Simulation summary

GGA-PBEsol gives triclinic GaAlAg2STe3 (space group P1) a reciprocal of the direction-averaged inverse hole effective mass of 0.204 mₑ.
mBEEF predicts that monoclinic Re2V2C3 (space group C2/m) (remark: doubtful: it includes the strain energy of another functional's geometry) has a formation energy per atom of -0.06 eV per atom.
GAM predicts that LiInGeS4 (space group I-4) has a formation energy per atom of -0.62 eV per atom.
AM05 predicts that rhombohedral Zn4AuLi3Pd4Ba4 (space group R3m) has a density of states N(E) averaged over approximately EF ± 0.4 eV of 0.507 states/eV per atom.
MACE-MPA-0 (machine-learned potential) gives tetragonal Al4Rh2Mn (space group P4/mmm) a Voigt–Reuss–Hill shear modulus of 76.19 GPa, a polycrystalline Young's modulus (Hill) of 194.2 GPa, an elastic constant C11 of 269.2 GPa, an elastic constant C12 of 52.93 GPa, an elastic constant C13 of 109.0 GPa and an elastic constant C33 of 209.9 GPa.
HSEsol predicts that tetragonal Ga5H9 (space group I4mm) (pressurized to 2 GPa) has a calculated bandgap energy of 2.78 eV.
SevenNet-0 (machine-learned potential) gives cubic Pd5La (space group F-43m) an atomic volume of 18.4 Å³/atom. In the lab, Pd5La (P6/mmm) shows a volume of 17.97 Å³/atom (diffraction).
QSGW predicts that GaAlAs2 (space group P3m1) (on the lattice of InAlAs2) has a calculated lowest direct bandgap of 1.421 eV.
r²SCAN gives monoclinic NbRbCl6 (space group C2/m) a calculated bandgap energy of 2.23 eV.
GFN1-xTB (tight binding) gives trigonal Ti5ZrC4 (space group P3m1) an atomic volume of 12.5 Å³/atom.
HSE06+D3 gives rhombohedral C3H12AlN (space group R3m) (under biaxial strain of +3.6% in the (11-20) plane, other dimensions fixed) a calculated bandgap energy of 6.61 eV.
r²SCAN predicts that orthorhombic Zr3C2N (space group Immm) has a formation energy per atom of -1.44 eV per atom.
r²SCAN predicts that orthorhombic CuTa9 (space group Cmmm) (pressurized to 3 GPa) has a calculated bandgap energy of 0.00 eV.
HSE06+D3(BJ) predicts that triclinic C14H22CuN4 (space group P-1) (remark: doubtful: the cell isn't fully relaxed; without LO-TO splitting) has an ω_max(Γ) of 3589 cm^-1.
HSE predicts that monoclinic HgZn2P6F6 (space group C2/m) has a calculated bandgap energy of 1.57 eV.
r²SCAN predicts that orthorhombic Pt4TiZr2Si4 (space group Immm) (-1.2% strain applied along the [010] axis) has a density of states N(E) averaged over approximately EF ± 0.4 eV of 0.331 states/eV per atom, an E_strain of 1.816 meV/atom and a σ_uniaxial (tensile > 0) of -2.986 GPa.